Calculated properties

Within PET-OMAD-S (machine-learned potential), CHf₃Ni in Cmcm, no. 63 is found to have a volume of 16 Å³ per atom.
Within MACE-MPA-0 (machine-learned potential), AgGeZr in P4/nmm, no. 129 is found to have a lowest optical phonon at the zone centre (negative if imaginary) of 75.70 cm⁻¹.
Within DFT-HSE06, In₃Pd₂Y₃ in P-62m, no. 189 (-2.4% equibiaxial strain in (0001), other strain components zero) is found to have a density of states within about 0.2 eV of the Fermi level of 0.480 states/eV per atom, an energy relative to the unstrained cell of 16.49 meV/atom and a mean in-plane stress, positive in tension of -5.105 GPa.
CN₄OZr₆ in C2, no. 5 (+1.5% biaxial strain parallel to (001)) was studied in DFT-r2SCAN, where its longest distance from C to its first shell of neighbours equals 2.299 Å and its strain normal to the (001) plane equals -1.085 %.
CaCoPtSi₂ in I-4m2, no. 119 was studied in DFT-HSE06, where its density of states within about 0.2 eV of the Fermi level equals 0.369 states/eV per atom, its spin polarisation near the Fermi level equals 0.70 % and its largest spin moment on one atom equals 1.770 μB.
Lu₂Nb₂O₉Si in C2/m, no. 12 was studied in DFT-r2SCAN (remark: doubtful: the gap is so narrow that the bands may be inverted), where its electron effective mass equals 1.25 electron masses.
Within DFT-HSE06, enargite AsCu₃S₄ is found to have a calculated band gap of 1.0 eV. Experiment gives it a band gap of 1.24 eV.
Within rVV10, MoNbSe₄ in Pmmn, no. 59 is found to have a volume of 22 Å³ per atom.
CrMoV₈ in C2/m, no. 12 was studied in DFT-r2SCAN, where its lattice constant a equals 12.19 Å, its lattice constant b equals 4.196 Å, its lattice constant c equals 5.233 Å, its density equals 6.961 g/cm³, its mean distance to the nearest neighbour equals 2.538 Å and its β of the conventional cell equals 98.09 °.
Within DFT-PBEsol, CoNi5O8 in F-43m (+2% biaxial strain in the (111) plane, other dimensions held) is found to have a mean in-plane stress, positive in tension of 11.81 GPa.
Within PET-OMat-S (machine-learned potential), Al₄CaCdGe₂ in R-3m, no. 166 is found to have a formation energy of -0.1 eV per atom.
Within DFT-r2SCAN, Ir7In in Fm-3m is found to have a volume of 15 Å³ per atom.
Within DFT-PBEsol, CoZnZr₂ in P4/mmm, no. 123 (keeping the Ti₂CoZn lattice) is found to have a density of states within about 0.2 eV of the Fermi level of 0.777 states/eV per atom and a mean Fermi velocity of 3.265 10⁵ m/s.
Within DFT (LDA), gamma-GeTe (P = 4 GPa) (remark: doubtful: so small a gap may close between the k-points) is found to have a calculated band gap of 0.1 eV. Measurements on GeTe (distorted rock salt, R3m) at ambient pressure find a band gap of 0.6 eV.
Within DFT-HSE06, Al₄As₅Ga in I-4m2, no. 119 (+2% uniaxial deformation along [110], cell otherwise fixed) is found to have a calculated smallest direct gap of 2.082 eV, a hole mass (harmonic mean over directions) of 0.241 m_e, an energy relative to the unstrained cell of 2.984 meV/atom and a uniaxial stress, positive in tension of 2.269 GPa.
Within DFT (LDA), Ge₂Mn₃Zn in P6/mmm, no. 191 (remark: doubtful) is found to have a lowest optical phonon at the zone centre (negative if imaginary) of -81.21 cm⁻¹.